Simulation summary

wolframite-type magnesium molybdate was studied in r2SCAN0, where its electronic dielectric constant equals 4.03.

Within HSE06+D3, spinel CdFe2O4 (Fd-3m) is found to have a ΔH$_f$ of -1.56 eV per atom. When it is measured, the formation enthalpy is -1065 kJ/mol (298 K).

cubic perovskite potassium metaniobate was studied in PBE+D3, where its unit cell dimension a equals 4.004 angstrom. Measurements on it find a = 4.01 Å (perovskite).

Within BEEF-vdW, NaCl-type neodymium(III) nitride (remark: 4f levels left out) is found to have a calculated E$_{gap}$ of 0.00 eV.

CrOCl (chromium(III) oxide chloride) (Pmmn) was studied in r2SCAN+D3, where its elastic stiffness constant C$_{33}$ equals 31.6 GPa, its elastic stiffness constant C$_{44}$ equals 12.7 GPa and its elastic stiffness constant C$_{66}$ equals 62.1 GPa.

Within r2SCAN+U+rVV10, Cs$_2$CuCl$_4$ (caesium tetrachlorocuprate) (Pnma) is found to have a shear modulus (isotropic average) of 6.37 GPa, a Young's modulus (isotropic average) of 17.0 GPa, a ν (polycrystalline) of 0.332, an elastic stiffness constant C$_{11}$ of 30.5 GPa, an elastic stiffness constant C$_{12}$ of 8.0 GPa and an elastic stiffness constant C$_{13}$ of 12.5 GPa.

Within r2SCAN+rVV10, PbFeO(BO3) (Pnma) is found to have a ΔH$_f$ of -1.95 eV per atom.

Within vdW-DF2, CuAl2-type dimanganese boride (remark: in its own antiferromagnetic order) is found to have a net magnetization of 0.00 μB/atom.

Within r2SCAN meta-GGA, CaZn2P2 (P-3m1) is found to have a unit cell dimension a of 4.012 angstrom and a length of lattice vector c of 6.811 angstrom. Experiment gives it a = 4.038, c = 6.836 Å (trigonal P-3m1 Zintl phase, powder X-ray diffraction refinement).

Ru$_2$MnGe (Fm$\bar{3}$m) was studied in OFR2, where its mean atomic volume equals 13.1 A^3/atom.

cubic BaF2 (Fm-3m) was studied in HSE06+D3, where its unit cell dimension a equals 6.149 angstrom. Experimentally, BaF2 (Fm-3m) has a = 6.19 Å.

Within G0W0@r2SCAN, plus r2SCAN's shift by spin-orbit coupling, PdSe (palladium monoselenide) (P4$_2$/mbc) (at the r2SCAN geometry) is found to have a calculated E$_{gap}$ of 0.67 eV. Experimentally, PdSe (B34, P42/m) has a band gap of 0.2 eV (polycrystal, thermal gap, n-type).

ferroelectric sodium nitrite was studied in SCAN, where its bulk modulus B$_0$ equals 32 GPa. When it is measured, the bulk modulus is 21.9 GPa (single crystal, diamond-anvil single-crystal XRD).

GdScO3 (Pnma) (on the r2SCAN structure) was studied in r2SCAN0, where its calculated E$_{gap}$ equals 7.37 eV.

graphite (carbon) (P6$_3$/mmc) was studied in revPBE (remark: it relaxed far from the starting structure), where its unit cell dimension a equals 2.475 angstrom and its length of lattice vector c equals 11.107 angstrom. In the lab, it shows a = 2.46, c = 6.69 Å (graphite, 293 K).

Within G0W0@r2SCAN, ZnSc$_2$S$_4$ (Fd$\bar{3}$m) (at the r2SCAN geometry) is found to have a calculated direct band gap of 2.07 eV. Experimentally, it has an optical gap of 2.1 eV (spinel, optical absorption).